DFT results

Within HSE06 hybrid DFT, Mn2InGa (space group P4/mmm) is found to have an electronic DOS in a window of about ±0.2 eV centered on the Fermi energy of 0.335 states/eV per atom, a spin polarisation near the Fermi level of -8.21 % and a maximum spin magnetic moment on a single atom of 4.375 μ_B.

BaSr2V2O8 (space group R3m) was studied in DFT (PBEsol), where its harmonic mean of the directional hole effective masses equals 2.263 m0 and its max. Γ phonon freq. (computed cell) equals 900.5 cm-1.

MgHg5Se4Te2 (space group P3m1, no. 156) ((0001) plane strained biaxially by +2%) was studied in PET-MAD-S 1.6 (machine-learned potential), where its strain energy per atom equals 5.560 meV per atom and its mean in-plane stress (negative in compression) equals 1.425 GPa.

RbMgSb (space group P4/nmm, no. 129) was studied in DFT (PBEsol), where its bulk modulus equals 22 GPa.

In experiments on PdSeO3 (P21/m), the optical gap is 2.71 eV (nanostructure, 2 layers, UV-vis absorption). Within r2SCAN0, palladium selenite (PdSeO3) (space group P21/m, no. 11) is found to have a calculated bandgap energy of 3.88 eV.

In4S5Te (space group C2/m, no. 12) was studied in PET-OMAD-S (machine-learned potential), where its average volume per atom equals 24.1 Å3/atom.

Within BLYP, Mn3FeNi2 (space group P4/mmm, no. 123) is found to have a calculated bandgap energy of 0.00 eV.

Measurements on SrAg (Pnma) find a volume of 31.64 Å³/atom (diffraction). SrAg (space group R-3m, no. 166) was studied in vdW-DF-C09, where its average volume per atom equals 34.0 Å3/atom.

Within N12, Ga4Al2N4SbP (space group Cm) is found to have a formation energy from the elements of -0.24 eV/atom.

Within rev-vdW-DF2, SrAg4Sb2 (space group R-3m) is found to have a formation energy from the elements of -0.31 eV/atom.

Within MS2, Ag2Al7 (space group P-31m, no. 162) (remark: doubtful) is found to have an electronic DOS in a window of about ±0.2 eV centered on the Fermi energy of 0.304 states/eV per atom.

Experiment gives HfSe2 (P-3m1) a smallest direct gap of 2.02 eV (1T, reflectivity). Within DFT-LDA, 1T-HfSe2 (space group P-3m1) (remark: doubtful: the gap is so narrow that the bands may be crossed or inverted) is found to have a calculated direct band gap of 1.191 eV.

BiSb3S4Se2 (space group Cm, no. 8) was studied in HSE06+D3(BJ), where its harmonic mean of the directional hole effective masses equals 0.288 m0 and its max. Γ phonon freq. (computed cell) equals 284.4 cm-1.

CdSb-type zinc monoarsenide (-2.4% uniaxial deformation along [010]) was studied in r2SCAN meta-GGA (remark: without LO-TO splitting), where its highest Γ-point phonon frequency equals 262 cm-1.

Within MACE-MPA-0 (machine-learned potential), TaMnIrAl (space group F-43m, no. 216) (+1.5% strain along [111], no Poisson relaxation) is found to have a lowest zone-centre optic mode frequency (negative when imaginary) of 140.6 cm-1.

Within r2SCAN meta-GGA, Mg3Hf5ZrIn3 (space group P-1, no. 2) is found to have an average volume per atom of 21.3 Å3/atom.